Ga2S2Se (space group P-3m1) (at 4 GPa) was studied in RPBE, where its calculated energy band gap equals 0.00 eV.
HgZn<sub>3</sub>S<sub>3</sub>Se (space group P3m1) (+3% [1-100] uniaxial strain) was studied in optB88-vdW, where its hole effective mass (harmonic mean over directions) equals 0.366 m_e.
As measured, unstrained AlSb (zincblende, F-43m) has a band gap of 1.6 eV (0 K). AlSb (space group F-43m) (-1.6% [110] uniaxial strain) was studied in GW (G0W0@PBEsol), where its calculated energy band gap equals 1.54 eV.
Measurements on Si (Fd-3m) find a highest zone-centre phonon of 520 cm⁻¹ (diamond cubic, single crystal, micro-Raman). Within Tersoff (force field), c-Si (remark: without LO-TO splitting) is found to have a highest-frequency Γ mode without LO–TO splitting of 536 cm-1.
Within DFT-LDA, ScInN2 (space group P4/mmm) is found to have a lowest zone-centre optic mode frequency (negative when imaginary) of 148.2 cm-1.
Within GGA-PBEsol, ordered Hf<sub>0.5</sub>Ti<sub>0.5</sub>N (space group P-6m2) (-1% [1-100] uniaxial strain) is found to have an average DOS within approximately ±0.2 eV of the Fermi level of 0.272 states/eV per atom, a strain energy E<sub>s</sub> of 1.701 meV atom⁻¹ and a σ (uniaxial, tension positive) of -4.917 GPa.
RuSi (space group Pnma) was studied in PET-OMAD-S (machine-learned potential), where its atomic volume equals 13.2 Å³/atom.
MoGeSi (space group I4mm) was studied in MACE-MPA-0 (machine-learned potential) (remark: without LO-TO splitting), where its highest-frequency Γ mode without LO–TO splitting equals 317 cm-1.
Within PW91, ordered Hf<sub>0.5</sub>Ti<sub>0.5</sub>Si (space group Cmmm) is found to have an average DOS within approximately ±0.2 eV of the Fermi level of 0.525 states/eV per atom.
Within GGA-PBE, RbLiSO (space group P3m1) is found to have an atomic volume of 23.5 Å³/atom.
Experiment gives TiO2 (I41/amd) a volume of 11.35 Å³/atom (298 K, diffraction). Within GGA-PBEsol, anatase TiO<sub>2</sub> (space group I4<sub>1</sub>/amd) is found to have an atomic volume of 11.3 Å³/atom.
Within GGA-PBEsol, Pb2TiZrO6 (space group Amm2) is found to have a hole effective mass (harmonic mean over directions) of 0.544 m_e.
Ni2GeSi (space group Pmn21) (-2.4% uniaxial strain along [001]) was studied in GGA-PBE, where its length of lattice vector a equals 3.436 Å, its b equals 5.342 Å, its c-axis length equals 5.603 Å, its density equals 7.043 g/cm^3, its mean nearest-neighbor separation equals 2.320 Å and its shortest Ge–neighbor distance in the first coordination shell equals 2.365 Å.
Measurements on C (P63/mmc) find a highest zone-centre phonon of 1588 cm⁻¹ (graphite, E2u intralayer mode, IR active, infrared reflectance). Within rev-vdW-DF2, graphite (C) (space group P63/mmc) (remark: without LO-TO splitting) is found to have a highest-frequency Γ mode without LO–TO splitting of 1566 cm-1.
Within GGA-PBE, Ga<sub>4</sub>Al<sub>2</sub>N<sub>5</sub>P (space group P3m1) (ε<sub>biax</sub> = -1.2% in the (0001) plane) is found to have a perpendicular strain ε<sub>⊥</sub> along the (0001) normal of 0.583 %.
W<sub>3</sub>Mo<sub>2</sub>CrN<sub>6</sub> (space group C2/m) (ε<sub>biax</sub> = +2.4% in the (001) plane, all other strains zero) was studied in GGA-PBE, where its mean nearest-neighbor separation equals 2.175 Å, its shortest N–neighbor distance in the first coordination shell equals 2.149 Å and its longest center-to-vertex distance in the N coordination polyhedron equals 2.316 Å.